Computed values

Compound; Space group; Case; Theory; Remark; Formation energy [eV/atom]; experimental value
AuCuSn2; P3m1; -; DFT-PBE; -; -0.04; -
TaNb3P2N2; Pm; -; PET-OMat-S (machine-learned potential); -; -0.89; -
hafnium tantalum niobium nitride HfTa3Nb2N6; Cm; -; DFT-PBE; -; -1.06; -
HfSiC2; P3m1; -; DFT-PBE; -; -0.11; -
V-Mo-Pt compound VMoPt4; C2/m; -; DFT-PBE; -; -0.47; -
zirconium titanium silicide ZrTiSi4; C2/m; -; DFT-PBE; doubtful: it includes the strain energy of another functional's geometry; -0.59; -
aluminum niobium telluride AlNbTe4; P2/m; ultrathin sheet, 1 ML; SCAN; doubtful: it includes the strain energy of another functional's geometry; -0.31; -
Pb6Zn2Se3Te5; Amm2; -; SevenNet-0 (machine-learned potential); -; -0.41; -
Ca12BiP2Sb3O3; Fmm2; -; DFT-PBE; doubtful: it includes the strain energy of another functional's geometry; -1.61; -
1T-VTe2; -; -; MACE-MPA-0 (machine-learned potential); doubtful: it includes the strain energy of another functional's geometry; -0.32; -
Ga5Sb4As; I-4; -; DFT-PBE; -; -0.19; -
Ta4CN; P2_1/m; -; PET-OMat-S (machine-learned potential); -; -0.75; -
strontium lead lanthanum oxide SrPbLa4O8; Amm2; -; BLYP; -; -3.21; -
ScGe; Cmcm; -; PET-OMat-S (machine-learned potential); -; -0.83; -
AuHg3O2; Pmma; -; DFT (LDA); doubtful: it includes the strain energy of another functional's geometry; -0.21; -
Ni-Pt-Cd-Al compound NiPtCd2Al8; P2/m; -; WC; -; -0.23; -
In6P2Sb3As; Pmm2; -; SevenNet-l3i5 (machine-learned potential); -; -0.16; -
zinc indium telluride ZnIn2Te4; I-42m; -; DFT-PBEsol; -; -0.32; -
HfZrTi2Ge4Si4; C2; -; WC; doubtful: it includes the strain energy of another functional's geometry; -0.54; -
hafnium tungsten molybdenum nitride Hf3W3Mo2N8; Pm; -; rVV10; doubtful: it includes the strain energy of another functional's geometry; -0.79; -
scandium indium gallium nitride ScInGa2N4; P2/m; -; DFT (LDA); doubtful: it includes the strain energy of another functional's geometry; -0.73; -
CsKAgSbCl6; F-43m; -; PET-MAD-S 1.6+D3(BJ) (machine-learned potential); -; -1.52; -
Sn3PbSe2Te2; I4/mmm; -; SevenNet-l3i5 (machine-learned potential); -; -0.37; -
BiSbS3; Cm; ultrathin sheet, 1 ML; LAK; doubtful: it includes the strain energy of another functional's geometry; -0.28; -
aluminum hafnium molybdenum oxide Al2HfMoO8; Cm; -; DFT-PBEsol; -; -2.78; -
Cd2STe; P3m1; -; PET-OMAD-S (machine-learned potential); -; -0.46; -
Be4Se3S; P-43m; -; LAK; -; -0.94; -
LiH2N; Fddd; -; revPBE+D3(BJ); -; -0.55; LiH2N (I-4): formation enthalpy = -179 kJ/mol (at 298 K, from a table of selected values)
Mg3ZnSn2Si2O12; R3; -; MACE-MPA-0+D3(BJ) (machine-learned potential); -; -2.47; -
Cd3SSe2; R3; -; PBE+D3; doubtful: it includes the strain energy of another functional's geometry; -0.66; -
Sn3Ge3SeS2Te3; Cm; -; MACE-MPA-0 (machine-learned potential); -; -0.25; -
potassium fluoride KF; Fm-3m; -; PBE+D3(BJ); doubtful: it includes the strain energy of another functional's geometry; -2.80; formation enthalpy = -134.46 kcal/mol, or -2.9154 eV/atom (rock-salt)